First-principles data

| formula | symmetry | case | functional | remark | result | experiment |
|---|---|---|---|---|---|---|
| tetragonal Sc2GaC2 | I4/mmm | - | PET-OMAD-S (machine-learned potential) | - | atomic volume 13.4 Å³ per atom | - |
| rhombohedral germanium carbide | R-3m | - | RPBE | - | atomic volume 12.9 Å³ per atom | - |
| TiAg2In | Fm-3m | - | LDA | - | compression modulus 135 GPa | - |
| tetragonal Al2N | I4_1/amd | - | PET-OMat-S (machine-learned potential) | - | atomic volume 11.4 Å³ per atom | - |
| hexagonal lithium phosphide | P6_3/mmc | -1% biaxial strain in the (11-20) plane | GGA-PBE | - | reciprocal of the direction-averaged inverse hole effective mass 0.641 m_0 | - |
| rock-salt CaO | Fm-3m | +3.6% biaxial strain in the (001) plane | HSE06 | - | theoretical minimum direct energy gap 5.642 eV | unstrained CaO (Fm-3m): smallest direct gap 7.08 eV (assigned to Γ though others put the least direct gap at X, at an unstated temperature) |
| tetragonal Ti3HfCN3 | P4mm | - | r²SCAN | - | cell length a 3.072 angstrom; unit-cell parameter c 8.721 angstrom; D_calc 7.587 g cm⁻³; average nearest-neighbor distance 2.105 angstrom | - |
| TiIrNiAl | P4mm | - | r²SCAN | - | product of resistivity and electron mean free path in the ab plane 9.786 10⁻¹⁶ Ω m²; ρ0 × λ (∥ c) 8.623 10⁻¹⁶ Ω m² | - |
| B3 aluminum arsenide | - | - | GGA-PBEsol | - | G_VRH 39.49 GPa; VRH-averaged elastic modulus E 100.2 GPa; elastic stiffness coefficient c11 108.0 GPa; elastic stiffness coefficient c12 54.64 GPa; elastic stiffness coefficient c44 51.35 GPa; polycrystalline Poisson's ratio ν (Hill average) 0.269 | shear modulus 44 GPa, Young's modulus 116 GPa, C11 119.9 GPa (zincblende), C12 57 GPa, C44 57.2 GPa (zinc blende, 300 K), Poisson's ratio 0.3 (zincblende) |
| rhombohedral VNbCS | R3m | - | r²SCAN | - | atomic volume 12.8 Å³ per atom | - |
| tetragonal Al3BN2P2 | P-4m2 | +2.4% uniaxial strain along [001] | r²SCAN | - | average Poisson strain -0.738 % | - |
| Sc4SeN3 | Pm-3m | - | PET-OMAD-S (machine-learned potential) | doubtful: the cell and its end members may not have kept one structure | energy of mixing ΔE_mix (reference states: ScSe and ScN, both in space group Fm-3m) 437.6 meV/atom | - |
| tetragonal CaZnSbF | P4/nmm | - | PET-OMAD-S (machine-learned potential) | - | atomic volume 19.4 Å³ per atom | - |
| fluoroperovskite cesium calcium fluoride | - | - | GGA-PBEsol | - | polycrystalline Poisson's ratio ν (Hill average) 0.269; polycrystalline longitudinal sound velocity 4.676 km s⁻¹; transverse sound velocity vt of the polycrystalline aggregate 2.631 km s⁻¹; Debye temperature ΘD from the average sound velocity 331.8 K | - |
| trigonal CaZn2Sb2 | P-3m1 | - | GGA-PBEsol | - | average DOS within approximately ±0.2 eV of the Fermi level 0.047 states/eV per atom | - |
| BaAlGeH | P3m1 | +2% biaxial strain in the (0001) plane, other dimensions held | CHGNet 0.3.0+D3(BJ) (machine-learned potential) | - | energy relative to the unstrained structure 5.093 meV/atom; average in-plane stress (tensile positive) 1.918 GPa | - |
| rutile magnesium fluoride | - | +2% uniaxial strain along [001], other dimensions held | PBE+D3(BJ) | - | reciprocal of the direction-averaged inverse hole effective mass 3.070 m_0; energy relative to the unstrained structure 2.090 meV/atom; uniaxial tensile stress (negative in compression) 3.750 GPa | - |
| Mo3ZrN4 | P-6m2 | - | GGA-PBE | - | average DOS within approximately ±0.2 eV of the Fermi level 0.438 states/eV per atom | - |
| CaGaO | P4/nmm | - | GGA-PBEsol | - | lowest zone-center optical phonon frequency (negative if imaginary) -151.6 cm⁻¹ | - |
| Zn2STe | P3m1 | +3% biaxial strain in the (0001) plane | SCAN | - | atomic volume 24.8 Å³ per atom | - |
| BAl2P3 | I-4m2 | - | PET-MAD-S 1.6 (machine-learned potential) | - | atomic volume 17.4 Å³ per atom | - |
| tetragonal W2Ta | I4/mmm | - | PET-MAD-S 1.6 (machine-learned potential) | without LO-TO splitting | top zone-centre optical mode 186 cm⁻¹ | - |
| zinc blende beryllium sulphide | - | -0.5% uniaxial strain along [110] | GGA-PBEsol | - | D_calc 2.418 g cm⁻³; average nearest-neighbor distance 2.090 angstrom; shortest Be–neighbor distance in the first coordination shell 2.090 angstrom; longest Be–neighbour distance in the first coordination sphere 2.094 angstrom; average Poisson strain 0.106 % | unstrained BeS (ZnS type, F-43m): density 2.36 g/cm³ |
| cubic ordered In0.75Ga0.25Sb | P-43m | - | r²SCAN | - | atomic volume 33.6 Å³ per atom | - |
| trigonal NiCuAl | P3m1 | - | SevenNet-0 (machine-learned potential) | - | compression modulus 146 GPa | - |
| tetragonal NbMoRhAl | P4mm | - | PET-OMat-S (machine-learned potential) | - | atomic volume 15.7 Å³ per atom | - |
| tetragonal PTO | - | +1.6% biaxial strain in the (001) plane | optB88-vdW | - | energy relative to the unstrained structure 3.680 meV/atom; average in-plane stress (tensile positive) 3.136 GPa | - |
| hexagonal magnesium diboride | - | at 10 GPa | WC | - | average DOS within approximately ±0.2 eV of the Fermi level 0.228 states/eV per atom; average electron speed at the Fermi level 8.538 10⁵ m/s | - |
| AlB2-type tantalum diboride | - | - | SCAN | - | average DOS within approximately ±0.2 eV of the Fermi level 0.324 states/eV per atom; average electron speed at the Fermi level 9.185 10⁵ m/s | - |
| tetragonal TiCoCu2 | P4mm | - | MACE-MPA-0 (machine-learned potential) | - | G_VRH 39.28 GPa; VRH-averaged elastic modulus E 108.8 GPa; elastic stiffness coefficient c11 176.3 GPa; elastic stiffness coefficient c12 164.9 GPa; elastic stiffness coefficient c13 127.1 GPa; elastic stiffness coefficient c33 235.8 GPa | - |
| trigonal V2WCN2 | P3m1 | - | PET-MAD-S 1.6 (machine-learned potential) | - | lowest zone-center optical phonon frequency (negative if imaginary) 167.9 cm⁻¹ | - |
| trigonal RuMo | P-3m1 | - | GGA-PBEsol | - | atomic volume 14.4 Å³ per atom | - |